First-principles data

ZrPtSSe3 (P3m1), +1.5% biaxial strain in the (0001) plane by r²SCAN+D3(BJ) → lattice parameter a 3.768 angstrom, unit-cell edge length c 11.36 angstrom, crystallographic density D$_{x}$ 6.603 g/cm3, average nearest-neighbor distance ⟨d$_{NN}$⟩ 2.568 angstrom, smallest first-neighbour distance of zirconium 2.571 angstrom, largest Zr–ligand distance in the first coordination shell 2.701 angstrom
MoFe3Si2 (P4/mmm), -0.8% uniaxial strain along [001] by r²SCAN → lattice parameter a 2.721 angstrom, unit-cell edge length c 8.889 angstrom, crystallographic density D$_{x}$ 8.065 g/cm3, average nearest-neighbor distance ⟨d$_{NN}$⟩ 2.379 angstrom, smallest first-neighbour distance of molybdenum 2.609 angstrom, largest Mo–ligand distance in the first coordination shell 2.721 angstrom
double perovskite Ba$_{2}$CdO$_{6}$W (Fm$\bar{3}$m) by r²SCAN → lattice parameter a 8.363 angstrom, crystallographic density D$_{x}$ 7.574 g/cm3, average nearest-neighbor distance ⟨d$_{NN}$⟩ 2.162 angstrom
AgAu$_{4}$Ni (P4/mmm) by r²SCAN → lattice parameter a 2.904 angstrom, unit-cell edge length c 11.58 angstrom, crystallographic density D$_{x}$ 16.23 g/cm3, average nearest-neighbor distance ⟨d$_{NN}$⟩ 2.768 angstrom
Mg$_{2}$SeTe (I$\bar{4}$2d), at 4.5 GPa by r²SCAN → lattice parameter a 6.027 angstrom, unit-cell edge length c 12.00 angstrom, crystallographic density D$_{x}$ 3.887 g/cm3, average nearest-neighbor distance ⟨d$_{NN}$⟩ 2.561 angstrom, smallest first-neighbour distance of magnesium 2.512 angstrom, largest Mg–ligand distance in the first coordination shell 2.708 angstrom
InN$_{8}$Sc$_{7}$ (I4/mmm) by HSE06 → lattice parameter a 4.508 angstrom, unit-cell edge length c 18.05 angstrom, crystallographic density D$_{x}$ 4.903 g/cm3, average nearest-neighbor distance ⟨d$_{NN}$⟩ 2.228 angstrom
AsS$_{2}$Sb$_{2}$ (C2/m), at 2 GPa by r²SCAN+D3(BJ) → lattice parameter a 10.63 angstrom, unit-cell edge length b 3.926 angstrom, unit-cell edge length c 12.18 angstrom, crystallographic density D$_{x}$ 5.488 g/cm3, average nearest-neighbor distance ⟨d$_{NN}$⟩ 2.458 angstrom, smallest first-neighbour distance of sulfur 2.435 angstrom; vs experiment: AsS2Sb2 (paakkonenite, C2/m) at ambient pressure: density 5.21 g/cm³
Al5P4Sb (R3m), +0.5% biaxial strain in the (0001) plane by r²SCAN → lattice parameter a 3.982 angstrom, unit-cell edge length c 48.64 angstrom, crystallographic density D$_{x}$ 2.838 g/cm3, average nearest-neighbor distance ⟨d$_{NN}$⟩ 2.394 angstrom, smallest first-neighbour distance of antimony 2.557 angstrom, largest Sb–ligand distance in the first coordination shell 2.652 angstrom
Cu$_{3}$Sn$_{4}$ (C2/m) by r²SCAN → lattice parameter a 12.51 angstrom, unit-cell edge length b 4.217 angstrom, unit-cell edge length c 5.477 angstrom, crystallographic density D$_{x}$ 8.015 g/cm3, average nearest-neighbor distance ⟨d$_{NN}$⟩ 2.670 angstrom, conventional unit-cell parameter β 107.3 °
C$_{4}$N$_{6}$ (Cmce) by r²SCAN+D3(BJ) (remark: doubtful) → lattice parameter a 6.521 angstrom; vs experiment: a = 6.675, b = 9.034, c = 9.428 Å (150 K, diffraction, on the paper's own axes)
SSeZn$_{2}$ (P3m1) by r²SCAN → lattice parameter a 3.900 angstrom, unit-cell edge length c 6.412 angstrom, crystallographic density D$_{x}$ 4.753 g/cm3, average nearest-neighbor distance ⟨d$_{NN}$⟩ 2.364 angstrom, smallest first-neighbour distance of sulfur 2.333 angstrom, largest S–ligand distance in the first coordination shell 2.367 angstrom
MgAl2S4 (R-3m) by r²SCAN+D3(BJ) → lattice parameter a 3.672 angstrom, unit-cell edge length c 36.53 angstrom, crystallographic density D$_{x}$ 2.412 g/cm3, average nearest-neighbor distance ⟨d$_{NN}$⟩ 2.253 angstrom
STeZn$_{2}$ (P3m1), +1.2% biaxial strain parallel to (11$\bar{2}$0) by HSE06 → lattice parameter a 4.123 angstrom, unit-cell edge length c 20.35 angstrom, crystallographic density D$_{x}$ 4.880 g/cm3, average nearest-neighbor distance ⟨d$_{NN}$⟩ 2.453 angstrom, smallest first-neighbour distance of sulfur 2.352 angstrom, largest S–ligand distance in the first coordination shell 2.485 angstrom
Mg2GaPN4 (Pmn21) by r²SCAN → lattice parameter a 6.144 angstrom, unit-cell edge length b 5.633 angstrom, unit-cell edge length c 5.075 angstrom, crystallographic density D$_{x}$ 3.882 g/cm3, average nearest-neighbor distance ⟨d$_{NN}$⟩ 1.780 angstrom, smallest first-neighbour distance of nitrogen 1.642 angstrom
Ga2AlN2P (Imm2) by HSE06 → lattice parameter a 3.386 angstrom, unit-cell edge length b 10.13 angstrom, unit-cell edge length c 4.790 angstrom, crystallographic density D$_{x}$ 4.557 g/cm3, average nearest-neighbor distance ⟨d$_{NN}$⟩ 1.988 angstrom, smallest first-neighbour distance of gallium 1.964 angstrom
inverse spinel Mg$_{2}$O$_{4}$Sn (Imma) by r²SCAN → lattice parameter a 6.046 angstrom, unit-cell edge length b 6.216 angstrom, unit-cell edge length c 8.596 angstrom, crystallographic density D$_{x}$ 4.756 g/cm3, average nearest-neighbor distance ⟨d$_{NN}$⟩ 2.019 angstrom; vs experiment: Mg2O4Sn (Fd-3m): density 4.74 g/cm³